KCuH2O2 [Pm] by r2SCAN -> calculated minimum direct energy gap 1.062 eV
In2Ga2SSe3 [P3m1], under 1 GPa pressure by HSE06@PBE -> calculated minimum direct energy gap 1.290 eV
zinc blende aluminum arsenide [F-43m] by GW (G0W0@PBE) -> calculated minimum direct energy gap 2.483 eV [experimental value: smallest direct gap = 3.02 eV (zincblende, 300 K, earlier measurement quoted from literature)]
GaAl2As2Sb [Cm] by PBE -> calculated minimum direct energy gap 0.674 eV
ordered CdSe0.5Te0.5 [P3m1], biaxially strained by +3% in the (0001) plane by PBE+D3+SOC (remark: doubtful: the gap is so narrow that the bands may be crossed or inverted) -> calculated minimum direct energy gap 0.111 eV
cubic BaSnO3 [Pm-3m], +1.5% uniaxial strain along [110] by LAK -> calculated minimum direct energy gap 2.330 eV [experimental value: unstrained BaSnO3 (Pm-3m): smallest direct gap = 3.5 eV (single crystal, onset of direct absorption, approximate, ellipsometry)]
Bi3Sb3Se2STe6, nanosheet, +4.5% in-plane uniaxial strain perpendicular to the shortest lattice vector by TPSS -> calculated minimum direct energy gap 0.958 eV
Ga3NSe3 [P-62m], under 3 GPa pressure by HSE06@PBE -> calculated minimum direct energy gap 1.295 eV
PbTiO3 [Pm-3m], on the lattice of PbSnO3 by revTPSS -> calculated minimum direct energy gap 1.763 eV
GeSn4S2Te3 [I4mm], under 1 GPa pressure by r2SCAN (remark: doubtful: the gap is so narrow that the bands may be crossed or inverted) -> calculated minimum direct energy gap 0.136 eV
antifluorite dipotassium oxide [Fm-3m] by PBE0@PBE -> calculated minimum direct energy gap 4.570 eV
Ta2O5 (tantala) [Cmmm], ε_[010] = +2.4%, uniaxial by PW91 -> calculated minimum direct energy gap 2.822 eV [experimental value: unstrained Ta2O5 (Amm2): band gap = 4.0 eV (powder, diffuse reflectance)]